DFT results

Within PBEsol, L10 NiPt is found to have an average DOS within approximately ±0.2 eV of the Fermi level of 1.494 states/eV per atom, a mean Fermi velocity ⟨vF⟩ of 3.143 10⁵ m/s, a spin polarization ratio near the Fermi energy of -44.53 % and a maximum local spin moment of 0.691 μB. In experiments on Ni0.5Pt0.5 (alloy, Fm-3m), the ordered moment is 0.28 μB (for Ni, magnetic diffuse neutron scattering).
Within HSE03, In2Al3P2As3 (space group R3m, #160) is found to have a calculated band gap of 1.5 eV.
Within PBE+U, BaGdSi4N7 (space group P63mc, #186) is found to have a maximum local spin moment of 6.840 μB.
Within PBE, Pb2ZnS3 (space group I4/mmm, #139) is found to have a calculated band gap of 0.4 eV.